{"compound": "SiGe", "space_group": "P21/m", "system": "+2% biaxial strain parallel to (001)", "method": "GGA-PBE", "strain energy [meV per atom]": 9.198, "average of the two in-plane principal stresses (tension taken as positive) [GPa]": 3.291}
{"compound": "Cd2STe", "space_group": "R3m", "system": "+1% [1-100] uniaxial strain", "method": "PET-MAD-S 1.6+D3(BJ) (machine-learned potential)", "strain energy [meV per atom]": 0.413, "uniaxial tensile stress (negative in compression) [GPa]": 0.430}
{"compound": "AlB2N3", "space_group": "Amm2", "method": "PBE+D3(BJ)", "maximum first-shell N–neighbour separation r_max [angstrom]": 1.653}
{"compound": "Ni3O4", "space_group": "Fd-3m", "method": "GGA-PBEsol", "lattice parameter a [angstrom]": 8.009, "volumetric mass density [g cm⁻³]": 6.208, "mean NN distance [angstrom]": 1.890, "minimum first-shell coordination distance d_min of O [angstrom]": 1.877, "maximum first-shell O–neighbour separation r_max [angstrom]": 1.923}
{"compound": "La2MnAlO6", "space_group": "P4/mmm", "method": "MACE-MPA-0 (machine-learned potential)", "cell volume per atom [A^3/atom]": 11.7}
{"compound": "Al4GeO8", "space_group": "C2/m", "method": "MACE-MPA-0 (machine-learned potential)", "formation energy from the elements [eV/atom]": -2.86}
{"compound": "Ba3Zr2S4Te3", "space_group": "I4mm", "method": "PET-OMAD-S (machine-learned potential)", "remark": "without LO-TO splitting", "highest optical phonon frequency at Γ [cm^-1]": 418}
{"compound": "Co7PtPd6", "space_group": "P4/mmm", "system": "under 16 GPa", "method": "GGA-PBEsol", "electronic DOS in a window of about ±0.4 eV centered on the Fermi energy [states/eV per atom]": 1.157, "spin polarization near the Fermi level [%]": -65.82, "highest spin magnetic moment among all atomic sites [Bohr magnetons]": 1.789}
{"compound": "AlB2-type VB2", "space_group": "P6/mmm", "method": "GGA-PBEsol", "cell volume per atom [A^3/atom]": 7.7, "lab value": "volume 7.93 Å³/atom (295 K, diffraction)"}
{"compound": "Na3Cl2I", "space_group": "P-3m1", "method": "GW (G₀W₀@LDA)", "theoretical bandgap energy [eV]": 5.01}
{"compound": "Pb8SSe4Te3", "space_group": "P3m1", "method": "PBE0@PBE", "theoretical smallest valence-to-conduction band gap at the same k-point [eV]": 2.034}
{"compound": "WMoN2", "space_group": "P-3m1", "system": "+1.2% biaxial strain parallel to (0001)", "method": "GGA-PBEsol", "electronic DOS in a window of about ±0.2 eV centered on the Fermi energy [states/eV per atom]": 0.436, "Fermi velocity averaged over the Fermi surface [10⁵ m/s]": 7.327, "strain energy [meV per atom]": 5.803, "average of the two in-plane principal stresses (tension taken as positive) [GPa]": 8.103}